With HSE06, we obtain for HfAsSe [#71] a volume of 20.1 Å³/atom.

Calculations on Ba2GdO4 [#139] with r2SCAN, with independent particles yield a film's extinction coefficient k at 193 nm of 0.88, a film's refractive index n at 193 nm of 2.29 and a thickness for an optical density of 3 at 193 nm of 119 nm.

Calculations on MgFeVMo3O14 [P1] with r2SCAN+U yield a formation energy of -2.08 eV/atom.

With r²SCAN, we obtain for SmCu2Si2 [I4/mmm] (wavelength: 633, thickness: 10) a yellowness b* of 1, a chroma C* of 4, a share of sunlight that a flat surface absorbs of 46 %, a transmittance of daylight through a film 10 nm thick of 27 %, a width of the hyperbolic range of photon energy of 0.00 eV and a contrast of the reflectance between polarisations at 633 nm of 3 points.

With DD-r2SCANH with spin-orbit coupling, we obtain for MgAs2 [I4122] an excess of the least direct gap over the band gap by DD-r2SCANH of 0.00 eV.

Calculations on Sc2SeS2 [#12] with r²SCAN yield a volume of 22.4 Å³/atom.

Calculations on GdScO3 [P63cm] with r2SCANh yield a formation energy of -3.79 eV/atom.

Calculations on Sr2P6O17 [#4] with r²SCAN yield a magnetic moment of 0.00 μB/atom.

With r²SCAN, we obtain for Ba3TaNb4O15 [#127] a magnetic moment of 0.00 μB/atom.

With r²SCAN, we obtain for Mo2BeB [#38] a phonon-limited resistivity at 300 K along the best direction in r2SCAN, with any correction for spin-orbit coupling of 12.32 μΩ cm.

With r2SCAN+rVV10, we obtain for SnS2O6F2(100) [#14] an ionization potential of 7.01 eV.

With G0W0 from r2SCAN, we obtain for MgTi4N5 [Immm] a lifetime of electrons at 2 eV by G0W0 of 2.6 fs, an inelastic mean free path of electrons at 2 eV by G0W0 of 0.5 nm, an inelastic mean free path of electrons at 5 eV by G0W0 of 0.3 nm, a lifetime of holes at 2 eV by G0W0 of 6.9 fs and an inelastic mean free path of holes at 2 eV by G0W0 of 3.17 nm.

Calculations on MnPd4 [#65] with r2SCAN, quasi-harmonic to first order yield a mean linear thermal expansion at 300 K by r2SCAN of 12.82 10⁻⁶/K, a mean linear thermal expansion from 300 to 1000 K by r2SCAN of 13.3 10⁻⁶/K, a mean Grüneisen parameter at 300 K by r2SCAN of 2.30 and a thermal pressure coefficient at 300 K by r2SCAN of 6.26 MPa/K.

Calculations on Ag2ZnIn2S5 [#20] with r2SCAN+rVV10 yield a formation energy of -0.62 eV/atom.

Calculations on ScHf2Sn [#123] with r²SCAN yield a bulk modulus of 98 GPa.

With r²SCAN, we obtain for ZnIn2SnP4(103) [#121] a surface energy of 0.85 J/m2.

Calculations on monoclinic Cr3Se4 [#12] with r²SCAN yield a magnetic moment of 1.43 μB/atom.

Calculations on YRu3B2(20-21) [#191] with PBEsol yield a work function of 4.05 eV.

Calculations on the (112) surface of GaVO4 [Cmcm] with r²SCAN yield an ionization potential of 8.11 eV.

With r²SCAN, we obtain for NaAu4Ga2 [P21/c] a magnetic moment of 0.00 μB/atom.

Calculations on VMo2O6 [#136] with r2SCAN+rVV10 yield a magnetic moment of 0.00 μB/atom.

With r2SCAN+U, we obtain for Cr2SiO4 [#70] a volume of 11.0 Å³/atom. When Cr2SiO4 (Fddd) is measured, the volume is 10.89 Å³/atom (diffraction).

With r²SCAN, we obtain for LuTa7O19 [P-6c2] an electronic permittivity by r2SCAN of 5.06.

With B3LYP, we obtain for NaAlTe2 [#140] a magnetic moment of 0.00 μB/atom.